First-principles data

GW (G0W0@PBE) gives PbTiO2Te (space group P4mm) a calculated band gap of 1.26 eV.
Experiment gives WSSe (P3m1) an optical gap of 1.89 eV (film, 1 layer, 4 K, reflectance contrast and photoluminescence). HSE06@PBE gives WSSe (space group P3̄m1, #164) a calculated band gap of 1.16 eV.
HSE06@PBE predicts that InGaPAs (space group R3m, #160) ((0001) biaxial strain, ε = -1%) has a calculated band gap of 0.84 eV.
DFT (PBE) gives Pb₄SSeTe₂ (space group C2/m, #12) a formation enthalpy of -0.48 eV/atom.
DFT (PBEsol) predicts that Pt₄GeSi (space group P6̄m2, #187) (pressurized to 6 GPa) has a cell parameter a of 4.132 Å, a c lattice constant of 5.886 Å, a crystal density of 16.81 g/cc and a mean nearest-neighbor separation of 2.520 Å.
r2SCAN meta-GGA predicts that Sr₂NbPbO₆ (space group P4/mmm, #123) has a formation enthalpy of -2.56 eV/atom.
revPBE gives La₂Ag₄MgCd (space group P4/mmm, #123) (remark: doubtful: it includes the strain energy of another functional's geometry) a formation enthalpy of -0.25 eV/atom.
DFT (PBE) gives TaTiC2 (space group P4/mmm) a volume of 10.7 A^3/atom.
r2SCAN meta-GGA gives Ti2CSi (space group Pmc21) a volume of 11.8 A^3/atom.
HSE06@PBE predicts that Ge3Si3N8 (space group Pm) (+1.6% biaxial strain in the (010) plane, other dimensions held) has a calculated minimum vertical band gap of 4.482 eV.
DFT-LDA predicts that HfTiS₄ (space group P3̄m1, #164) ((0001) biaxial strain, ε = +2%) has a calculated minimum vertical band gap of 0.261 eV.
MS2 gives Al₂PAs (space group R3m, #160) a formation enthalpy of -0.68 eV/atom.